Crystal	Symmetry	System	measured	Method	Remark	Result
cubic lead titanium oxide	-	-	C11 234 GPa (cubic paraelectric, 783 K), C44 62 GPa (cubic paraelectric, 783 K); PbTiO3 (P4mm): Young's modulus 81 GPa (298 K)	GGA-PBEsol	-	arithmetic mean of the Voigt and Reuss shear moduli 98.88 GPa; Young's modulus (Voigt–Reuss–Hill average) 252.8 GPa; elastic modulus C11 318.3 GPa; elastic modulus C12 126.0 GPa; elastic modulus C44 100.7 GPa
caesium germanium iodide	R3m, #160	-	-	PET-OMAD-S (machine-learned potential)	-	arithmetic mean of the Voigt and Reuss shear moduli 7.82 GPa; Young's modulus (Voigt–Reuss–Hill average) 19.62 GPa; elastic modulus C11 27.27 GPa; elastic modulus C12 8.18 GPa; elastic modulus C13 8.63 GPa; elastic modulus C33 17.02 GPa
Fe2Ni3	P-3m1, #164	-	-	EAM (force field)	-	arithmetic mean of the Voigt and Reuss shear moduli 33.99 GPa; Young's modulus (Voigt–Reuss–Hill average) 95.51 GPa; elastic modulus C11 255.4 GPa; elastic modulus C12 162.6 GPa; elastic modulus C13 82.43 GPa; elastic modulus C33 342.4 GPa
YInB2N4	P2/m	-	-	PET-MAD-S 1.6 (machine-learned potential)	-	arithmetic mean of the Voigt and Reuss shear moduli 35.20 GPa; Young's modulus (Voigt–Reuss–Hill average) 96.47 GPa
PtPd2NiSi4	Pm, #6	-	-	MACE-MPA-0 (machine-learned potential)	-	arithmetic mean of the Voigt and Reuss shear moduli 65.88 GPa; Young's modulus (Voigt–Reuss–Hill average) 173.5 GPa; Poisson's ratio (Voigt–Reuss–Hill average) 0.317; longitudinal sound velocity v_l (polycrystalline) 5.400 km/s; polycrystalline transverse sound velocity 2.796 km/s; Debye temperature (elastic) 384.2 K
SrCu2S2	I4/mmm, #139	using the BaCu2S2 cell parameters	-	GGA-PBEsol	-	arithmetic mean of the Voigt and Reuss shear moduli 18.49 GPa; Young's modulus (Voigt–Reuss–Hill average) 50.21 GPa; elastic modulus C11 126.4 GPa; elastic modulus C12 10.44 GPa; elastic modulus C13 36.44 GPa
ZrSnTe	P4/nmm, #129	-	-	MACE-MPA-0 (machine-learned potential)	-	arithmetic mean of the Voigt and Reuss shear moduli 48.75 GPa; Young's modulus (Voigt–Reuss–Hill average) 123.3 GPa; elastic modulus C11 135.3 GPa; elastic modulus C12 79.05 GPa; elastic modulus C13 48.10 GPa; elastic modulus C33 163.4 GPa
Sc2YInO6	Cm, #8	-	-	SevenNet-0 (machine-learned potential)	-	arithmetic mean of the Voigt and Reuss shear moduli 30.40 GPa; Young's modulus (Voigt–Reuss–Hill average) 84.48 GPa; Poisson's ratio (Voigt–Reuss–Hill average) 0.390; longitudinal sound velocity v_l (polycrystalline) 5.918 km/s; polycrystalline transverse sound velocity 2.516 km/s; Debye temperature (elastic) 355.9 K
TaP	I41md	-	-	PET-OMAD-S (machine-learned potential)	-	arithmetic mean of the Voigt and Reuss shear moduli 108.6 GPa; Young's modulus (Voigt–Reuss–Hill average) 276.3 GPa; elastic modulus C11 337.8 GPa; elastic modulus C12 168.8 GPa; elastic modulus C13 138.0 GPa; elastic modulus C33 271.6 GPa
zinc-blende indium(III) antimonide	-	-	shear modulus 24.2 GPa (zincblende, isotropic polycrystal average), Young's modulus 61.9 GPa (zincblende, isotropic polycrystal average), C11 66.7 GPa (cubic, single crystal), C12 36.5 GPa (cubic), C44 30.2 GPa (cubic, single crystal, 298 K), Poisson's ratio 0.298 (isotropic average of measured elastic constants)	r2SCAN meta-GGA	-	arithmetic mean of the Voigt and Reuss shear moduli 22.57 GPa; Young's modulus (Voigt–Reuss–Hill average) 57.75 GPa; elastic modulus C11 63.73 GPa; elastic modulus C12 33.58 GPa; elastic modulus C44 29.58 GPa; Poisson's ratio (Voigt–Reuss–Hill average) 0.279
FePt2Pd	P4/mmm	-	-	PET-OMat-S (machine-learned potential)	not the ground state	arithmetic mean of the Voigt and Reuss shear moduli 74.65 GPa; Young's modulus (Voigt–Reuss–Hill average) 197.2 GPa; elastic modulus C11 243.5 GPa; elastic modulus C12 157.0 GPa; elastic modulus C13 149.6 GPa; elastic modulus C33 251.6 GPa
TiTaHfCo9	P4mm, #99	-	-	SevenNet-0 (machine-learned potential)	-	arithmetic mean of the Voigt and Reuss shear moduli 51.79 GPa; Young's modulus (Voigt–Reuss–Hill average) 141.7 GPa; elastic modulus C11 217.5 GPa; elastic modulus C12 157.6 GPa; elastic modulus C13 161.6 GPa; elastic modulus C33 214.4 GPa
AuMgPt4	P-6, #174	-	-	SevenNet-0 (machine-learned potential)	-	arithmetic mean of the Voigt and Reuss shear moduli 34.17 GPa; Young's modulus (Voigt–Reuss–Hill average) 96.47 GPa; elastic modulus C11 230.9 GPa; elastic modulus C12 158.1 GPa; elastic modulus C13 153.9 GPa; elastic modulus C33 243.5 GPa
BaSrHf2O6	Cmmm, #65	-	-	GGA-PBE	-	arithmetic mean of the Voigt and Reuss shear moduli 94.84 GPa; Young's modulus (Voigt–Reuss–Hill average) 234.9 GPa; Poisson's ratio (Voigt–Reuss–Hill average) 0.238; longitudinal sound velocity v_l (polycrystalline) 5.967 km/s; polycrystalline transverse sound velocity 3.497 km/s
YGa2N3	P-3m1, #164	-	-	r2SCAN meta-GGA	-	arithmetic mean of the Voigt and Reuss shear moduli 85.47 GPa; Young's modulus (Voigt–Reuss–Hill average) 224.4 GPa; elastic modulus C11 358.3 GPa; elastic modulus C12 141.6 GPa; elastic modulus C13 93.86 GPa
NiCrO3	R3, #146	-	-	PET-OMat-S (machine-learned potential)	doubtful	arithmetic mean of the Voigt and Reuss shear moduli 71.62 GPa; Young's modulus (Voigt–Reuss–Hill average) 189.7 GPa; elastic modulus C11 274.2 GPa; elastic modulus C12 141.9 GPa; elastic modulus C13 125.9 GPa; elastic modulus C33 287.5 GPa